DFT results

## cubic LaRu4P12 (#204)
vdW-DF3-opt2 results
formation enthalpy: -0.73 eV/atom

## karrooite (MgTi2O5) (#63)
DFT (r2SCAN) results
formation enthalpy: -3.29 eV/atom
experiment: formation enthalpy = -2509 kJ/mol (298 K, NIST-JANAF thermochemical tables)

## Ti2GaN (P63/mmc)
LAK results
formation enthalpy: -1.22 eV/atom

## monoclinic In4(P2S6)3 (#14)
optB88-vdW results
formation enthalpy: -0.40 eV/atom

## YSAG (Y3Sc2Al3O12)
revPBE+D3 results
formation enthalpy: -3.39 eV/atom

## tetragonal V5Ge3 (#140)
AM05 results
formation enthalpy: -0.45 eV/atom
experiment: formation enthalpy = -331.8 kJ/mol (tetragonal, 298 K)

## monoclinic BaAl4Se7 (#7)
BLYP results
formation enthalpy: -1.25 eV/atom

## Ba2ZnWO6 (Fm-3m)
vdW-DF-cx results
formation enthalpy: -2.62 eV/atom

## Cu4O3 (I41/amd)
vdW-DF-cx results
formation enthalpy: -0.53 eV/atom

## kesterite Cu2ZnGeS4
BEEF-vdW results
formation enthalpy: -0.46 eV/atom

## ThSi2-type BaGe2
DFT-PBEsol results
formation enthalpy: -0.57 eV/atom

## wolframite-type MgWO4 (#13)
vdW-DF2 results
formation enthalpy: -2.82 eV/atom
experiment: formation enthalpy = -1517 kJ/mol, or -2.621 eV/atom (298 K, Kubaschewski's thermochemical tables)

## beta-CdP2 (P43212)
r2SCANh results
formation enthalpy: -0.22 eV/atom

## zinc-blende AlAs (F-43m)
PBE+D3 results
formation enthalpy: -0.42 eV/atom
experiment: formation enthalpy = -116.3 kJ/mol (298.15 K)

## rock-salt BaS (Fm-3m)
SCAN results
formation enthalpy: -2.44 eV/atom
experiment: formation enthalpy = -460 kJ/mol (298 K, tabulated standard enthalpy)

## monoclinic WO3 (#14)
DFT (r2SCAN) results
formation enthalpy: -2.31 eV/atom
experiment: formation enthalpy = -201.45 kcal/mol (298 K, yellow form)

## CdFe2O4 spinel ferrite
HSE06+D3 results
formation enthalpy: -1.56 eV/atom
experiment: formation enthalpy = -1069.8 kJ/mol

## Bi2CdS4 (C2/m)
revTPSS results
formation enthalpy: -0.46 eV/atom

## orthorhombic Re2P (#62)
revPBE+D3 results
formation enthalpy: -0.45 eV/atom

## cubic perovskite KMnF3 (#221)
r2SCAN+D3 results
formation enthalpy: -3.02 eV/atom

## tetragonal AgInSe2
hybrid DFT (HSE06) results
formation enthalpy: -0.56 eV/atom
experiment: formation enthalpy = -241.8 kJ/mol

## β-brass (CuZn)
vdW-DF3-opt2 results
formation enthalpy: -0.09 eV/atom
experiment: formation enthalpy = -23.45 kJ/mol (β′, 298 K)

## tetragonal Nb5Ge3 (#140)
SCAN results
formation enthalpy: -0.59 eV/atom

## defect chalcopyrite HgIn2Te4 (I-4)
AM05 results
formation enthalpy: -0.28 eV/atom